Simulation summary

1. Sc<sub>2</sub>AlIn<sub>3</sub>N<sub>6</sub> (space group P2/m): DFT-LDA volume 11.2 Å³/atom
2. Al<sub>2</sub>CS (space group R3m), uniaxially strained by +1% along [11-20]: PET-OMAD-S (machine-learned potential) volume 15.4 Å³/atom
3. HgPbSTe (space group R3m), P = 2 GPa: r²SCAN volume 32.9 Å³/atom
4. cubic double perovskite Sr<sub>2</sub>CaWO<sub>6</sub>: GGA-PBE volume 14.5 Å³/atom; vs experiment: Sr2CaWO6 (P21/c): volume 13.84 Å³/atom (293 K, diffraction)
5. Hf9W4S (space group P63/mmc), +2% biaxial strain in the (0001) plane: GGA-PBEsol volume 19.8 Å³/atom
6. ordered CdS<sub>0.5</sub>Se<sub>0.5</sub> (space group P3m1): GGA-PBE volume 27.9 Å³/atom
7. Ta<sub>2</sub>Nb<sub>2</sub>CN<sub>3</sub> (space group I4/mmm), P = 10 GPa: CHGNet 0.3.0 (machine-learned potential) volume 10.7 Å³/atom
8. GeSi<sub>5</sub> (space group Pmma): GFN1-xTB (tight binding) volume 22.4 Å³/atom